Computed values

Compound & Symmetry & System & expt. & Functional & Remark & Result \\
\hline
Heusler Co2MnGa & Fm-3m & -0.8% uniaxial strain along [110] & unstrained Co2MnGa (L21 full Heusler (Cu2MnAl type), Fm-3m): saturation moment per atom = 1.012 μB (magnetometry) & optB86b-vdW & - & magnetic moment 1.02 μB/atom \\
WRuNi$_2$ & P4/mmm, tetragonal & - & - & DFT (PBEsol) & - & formation energy -0.06 eV/atom \\
ordered ZnSe$_{0.5}$Te$_{0.5}$ & R3m, rhombohedral & - & ZnSe0.5Te0.5 (alloy, F-43m): band gap = 2.3 eV & DFT (PBEsol) & - & calculated smallest direct gap 0.505 eV \\
Ag$_5$Se & P$\bar{6}$2m, hexagonal & - & - & MS2 & - & density of states within about 0.2 eV of the Fermi level 0.169 states/eV per atom \\
Hf$_4$TaW$_3$Si$_4$ & I$\bar{4}$2m, tetragonal & under biaxial strain of -2.25% in the (001) plane & - & DFT (PBEsol) & - & strain normal to the (001) plane 1.198 % \\
AlBAs$_2$ & R3m, rhombohedral & ε_[1$\bar{1}$00] = -1%, uniaxial & - & CAM-B3LYP & doubtful: the step to a band edge, which was taken from another method's bands, may not hold here & calculated band gap 3.97 eV \\
ordered Sn$_{0.25}$Ge$_{0.375}$Si$_{0.375}$ & R3m, rhombohedral & - & - & DFT (PBEsol) & - & lowest optical phonon at the zone centre (negative if imaginary) 41.23 cm⁻¹ \\
Ga4SnAs2Se & I-42m & - & - & r2SCAN meta-GGA & - & density 5.247 g/cm³; mean distance to the nearest neighbour 2.505 Å; lattice constant a 5.807 Å; lattice constant c 11.76 Å; mean distance from the As site to its 4 nearest neighbours 2.484 Å \\
alpha-PbO2-type germanium oxide & Pbcn, orthorhombic & [010], [100] shear strain component = +3% & unstrained GeO2 (quartz, P3121): refractive index = 1.735 & HSE06+BSE & - & refractive index at 589 nm with excitons 2.020 \\
beryllium selenide (BeSe) & P4/nmm, tetragonal & - & - & rVV10 & - & volume 18.8 Å³/atom \\
HfNbC$_2$ & R$\bar{3}$m, rhombohedral & under biaxial strain of +3% in the (11$\bar{2}$0) plane & - & r2SCAN meta-GGA & - & resistivity at 300 K 31.9 μΩ cm \\
ScInAuAl & Pmmm, orthorhombic & - & - & DFT (PBEsol) & - & lowest optical phonon at the zone centre (negative if imaginary) 57.01 cm⁻¹ \\
Ag2InBS4 & I-4 & +3% biaxial strain in the (001) plane, other dimensions held & - & sX-LDA & - & calculated smallest direct gap 1.972 eV \\
Y$_3$Sc$_2$AlN$_6$ & P4/mmm, tetragonal & - & - & HSE12 & without LO-TO splitting & highest zone-center phonon 808 cm-1 \\
D019 Ni$_3$Sn & - & ε_[1$\bar{1}$00] = +2.4%, uniaxial & - & HSEsol+SOC & - & density of states within about 0.2 eV of the Fermi level 0.321 states/eV per atom; energy relative to the unstrained cell 5.133 meV/atom; uniaxial stress, positive in tension 5.532 GPa \\
ZrNbMoPd & F-43m & - & - & MACE-MPA-0 (machine-learned potential) & - & longitudinal speed of sound in a polycrystal 5.036 km/s; transverse speed of sound in a polycrystal 2.095 km/s; elastic Debye temperature 271.5 K \\
Cs$_5$AuBr$_4$ & I4/mmm, tetragonal & - & - & DFT (PBEsol) & without LO-TO splitting & highest zone-center phonon 91 cm-1 \\
caesium germanium bromide (CsGeBr$_3$) & Pnma, orthorhombic & - & - & DFT (PBEsol) & - & volume 33.0 Å³/atom \\
lutetium niobate (LuNbO$_4$) & Cmcm, orthorhombic & - & - & HSE06 hybrid DFT & - & calculated smallest direct gap 5.839 eV \\
Ti$_2$PtPdGa$_2$ & P$\bar{6}$m2, hexagonal & at a pressure of 8 GPa & - & r2SCAN-L & - & volume 14.6 Å³/atom \\
r-BN & R3m & +2% biaxial strain in the (0001) plane & - & r2SCAN+rVV10 & - & lowest optical phonon at the zone centre (negative if imaginary) 767.2 cm⁻¹ \\
Ir$_2$AgAuSn$_8$ & I4/mmm, tetragonal & - & - & optB88-vdW & - & density of states within about 0.4 eV of the Fermi level 0.461 states/eV per atom; energy of mixing from IrAuSn4 and IrAgSn4 in the P4/mmm structure 0.975 meV/atom \\
CuAu-ordered Ga$_{0.5}$Al$_{0.5}$As & - & - & - & revM06 & - & calculated smallest direct gap 3.353 eV \\
SrAgNiZn & R3m, rhombohedral & - & - & DFT (PBEsol) & - & volume 21.4 Å³/atom \\
Mn3Sn & Pm-3m & - & - & MS-PBEl & not the ground state & magnetic moment 2.37 μB/atom \\
InBPSb & R3m, rhombohedral & ε_[0001] = -1%, uniaxial & - & HSE06 hybrid DFT & - & calculated smallest direct gap 1.236 eV \\
La$_2$Fe$_2$AlSiC & Cm, monoclinic & - & - & PET-OMat-S (machine-learned potential) & - & transverse speed of sound in a polycrystal 2.693 km/s; elastic Debye temperature 338.2 K \\
La$_6$AsPSe$_4$ & C2/m, monoclinic & - & - & WC & doubtful: it includes the strain energy of another functional's geometry & formation energy -1.94 eV/atom \\
ScBiS & P4/nmm & - & - & vdW-DF3-opt2 & - & volume 23.4 Å³/atom \\
NaAuTe & P6$_3$mc, hexagonal & - & NaAuTe (P63/mmc): volume = 25.54 Å³/atom (diffraction) & PBEsol+D3(BJ) & doubtful: it relaxed to a cell whose proportions differ from the given one's by over 8% & volume 22.4 Å³/atom \\
VPb$_2$I$_6$ & C2/m, monoclinic & - & - & rMS-RPBEl & - & magnetic moment 0.33 μB/atom \\
InGa$_3$PSb$_3$ & P3m1, trigonal & -3% [1$\bar{1}$00] uniaxial strain, lateral dimensions fixed & - & HSE06 hybrid DFT & doubtful & calculated smallest direct gap 0.267 eV \\